{"compound": "Suzuki phase Na6MnCl8", "system": "-3% uniaxial strain along [110]", "method": "DFT (PBEsol)", "mass per unit volume [g/cm³]": 2.317, "average distance from each atom to its closest neighbor [Å]": 2.651, "shortest Mn nearest-neighbour distance [Å]": 2.522, "distance from Mn to its farthest first-shell neighbor [Å]": 2.526, "mean transverse strain ε_trans [%]": 0.835}
{"compound": "zinc-blende InAs", "space_group": "F-43m", "system": "+2% uniaxial strain along [111]", "measured": "unstrained InAs (F-43m): volume = 27.79 Å³/atom (diffraction)", "method": "r2SCAN meta-GGA", "volume per atom [Å³ per atom]": 28.8}
{"compound": "VFe2Sn", "space_group": "I4/mmm, No. 139", "measured": "VFe2Sn (Fm-3m): volume = 13.23 Å³/atom (diffraction)", "method": "DFT (PBE)", "volume per atom [Å³ per atom]": 13.7}
{"compound": "HfTaSe4", "system": "free-standing 2D crystal, -1% biaxial strain in its plane", "method": "DFT-LDA", "WF [eV]": 5.14}
{"compound": "Y3Co9Ni4B2", "space_group": "P6/mmm", "method": "DFT (PBE)", "largest atomic spin magnetic moment [μ_B]": 1.510}
{"compound": "VTaCSi", "space_group": "R3m", "system": "-2% uniaxial strain along [0001]", "method": "DFT-LDA", "DOS within ~0.2 eV of E_F [states/eV per atom]": 0.821, "average band velocity magnitude at E_F [10⁵ m/s]": 3.720, "strain energy per atom [meV atom⁻¹]": 2.533, "uniaxial stress σ (positive in tension) [GPa]": -3.321}
{"compound": "MgZn3S4", "space_group": "Pmm2", "system": "+2% biaxial strain in the (001) plane", "method": "DFT (PBE)", "length of lattice vector a [Å]": 3.970, "b-axis lattice constant [Å]": 7.949, "c [Å]": 5.370, "mass per unit volume [g/cm³]": 3.417, "average distance from each atom to its closest neighbor [Å]": 2.382, "shortest Zn nearest-neighbour distance [Å]": 2.362}
{"compound": "HfSnSe3Te", "space_group": "P3m1, No. 156", "method": "PBE+D3(BJ)", "length of lattice vector a [Å]": 3.816, "c [Å]": 12.42, "mass per unit volume [g/cm³]": 7.013, "average distance from each atom to its closest neighbor [Å]": 2.731}